First-principles data

Ni5Mo (10-10) surface (#189), slab thickness = 3.8 Å
functional: DFT-r2SCAN
average nearest-neighbor distance: 2.462 Å
film thickness (nucleus to nucleus): 2.531 Å
minimum nearest-neighbour distance: 2.453 Å

Zn2CuIrBa4 (11-20) surface (#187), slab thickness = 8.9 Å
functional: DFT-HSE06
DOS near E_F (about ±0.2 eV): 0.643 states/eV per atom

BiCsSTe (#160)
functional: DFT-HSE06
a-axis lattice constant: 4.386 Å
lattice constant c: 25.55 Å
calculated density: 5.870 g/cc
average nearest-neighbor distance: 3.099 Å
minimum nearest-neighbour distance: 2.917 Å

VCoS3 (#11)
functional: r2SCAN+rVV10
DOS near E_F (about ±0.2 eV): 0.415 states/eV per atom

Zr3GeO8 (#215)
functional: HISS
mean atomic volume: 11 Å³ per atom
experiment: Zr3GeO8 (I-42m): volume 10.91 Å³/atom (diffraction)

RuMn2C6N6 (#162), point defect Ru_Mn^{×}, 30-atom host supercell
functional: GW (G0W0 from HSE06)
calculated largest spacing between adjacent energy levels near the Fermi level: 3.774 eV
calculated energy gap between occupied and unoccupied states: 3.774 eV

Al3AuY4 (#123)
functional: DFT-r2SCAN
a-axis lattice constant: 3.606 Å
lattice constant c: 14.41 Å

Ga4Pt13Y6 (#229), point defect Ir_Pt (6-fold site), on 1 of 26 sublattice sites
functional: DFT-PBEsol
substitutional energy: 0.7 eV

Hf4Co7Ge3Si3 (R3m), neutral Hf vacancy (12-fold site), 34-atom cell
functional: TASK
DOS near E_F (about ±0.4 eV): 0.395 states/eV per atom

NiRh4 (001) surface (#139), slab thickness = 18.2 Å
functional: DFT-PBEsol
DOS near E_F (about ±0.2 eV): 1.687 states/eV per atom

Sr2In3 (Fdd2), (100) surface, 5.6 Å film
functional: DFT-HSE06
remark: doubtful: it includes the strain energy of another functional's geometry
surface energy σ: 0.6 J m-2

phi-AgIn2 (I4/mcm)
functional: DFT-r2SCAN
remark: doubtful
DOS near E_F (about ±0.4 eV): 0.345 states/eV per atom

In7GaSe8, neutral Se vacancy (site 1 of 4) in a sheet, 32-atom cell, from the pure elements
functional: PET-OMat-S (machine-learned potential)
E_form: 2.4 eV

Al7Ag2 (11-20) surface (#162), slab thickness = 7.6 Å
functional: EAM (force field)
surface energy σ: 1.1 J m-2

Sc4Pd2Ag (R-3m), (0001) surface, 7.4 Å film
functional: PET-OMat-S (machine-learned potential)
surface energy σ: 0.9 J m-2

Al4CuCo3 (#123)
functional: DFT-r2SCAN
DOS near E_F (about ±0.4 eV): 0.380 states/eV per atom